Computed values

Q: What does PET-OMAD-S+D3(BJ) (machine-learned potential) give for AgS8Sc5 [F-43m]?
A: The bulk modulus is 78 GPa.

Q: What does PBEsol+DMFT give for Nb2Zn [I4/mcm]?
A: The largest lasting moment of a d shell in the paramagnet is 0.125 μB, the largest instantaneous moment of a d shell is 1.781 μB and the mass enhancement of the quasiparticles is 1.124.

Q: What does PBEsol give for LiLuS2 [I41/amd]?
A: The elastic constant C33 is 83.47 GPa, the elastic constant C44 is 36.50 GPa, the Poisson's ratio (Hill average) is 0.215, the longitudinal speed of sound in a polycrystal is 4.716 km/s, the transverse speed of sound in a polycrystal is 2.841 km/s and the elastic Debye temperature is 352.0 K.

Task: estimate the HSE06 result for BiHfNi [F-43m] (under biaxial strain of -3% in the (110) plane).
Answer: computed band gap 0.00 eV

When Sc2Te3 (Fddd) is measured, the volume is 29.41 Å³/atom (298 K, diffraction).
Q: What does r2SCAN give for Sc2Te3 (scandium(III) telluride) [C2/c]?
A: The volume is 30.4 Å³/atom.

Task: estimate the r2SCAN+D3(BJ) result for BiSbTe3 [Pmn21].
Answer: density 6.879 g/cm³, mean distance to the nearest neighbour 2.915 Å, lattice constant a 4.292 Å, lattice constant b 13.13 Å, lattice constant c 12.22 Å and mean distance from the Te site to its first shell of neighbours 2.988 Å

Task: estimate the rVV10 result for ZrSe2I2 [C2/m] (-1% biaxial strain in the (001) plane).
Answer: lowest optical phonon at the zone centre (negative if imaginary) 44.94 cm⁻¹

Q: What does r2SCAN give for Cu2CdGeS2Te2 [C2]?
A: The energy of formation is -0.35 eV/atom.

Q: What does PET-OMAD-S (machine-learned potential) give for AgCuPdZn [P4mm] (remark: without LO-TO splitting)?
A: The top optical phonon is 212 cm-1.

Q: What does HISS give for Al4Te3SeAt4 [P1] (remark: doubtful: it includes the strain energy of another functional's geometry)?
A: The energy of mixing from AlSeAt and AlTeAt in the C2/m structure is 3.497 meV/atom.

Task: estimate the TASK result for BIn2Ir2 [Immm].
Answer: density of states within about 0.2 eV of the Fermi level 0.273 states/eV per atom

Task: estimate the rSCAN result for ZrTiFe2 [P4/mmm] (remark: doubtful: it includes the strain energy of another functional's geometry).
Answer: energy of formation -0.09 eV/atom